ScAuGe in P6_3mc, #186, (0001) biaxial strain, ε = +1%
functional: PET-OMAD-S (machine-learned potential)
mean atomic volume: 18 Å³ per atom
measured: unstrained ScAuGe (P63mc): volume = 18.34 Å³/atom (diffraction)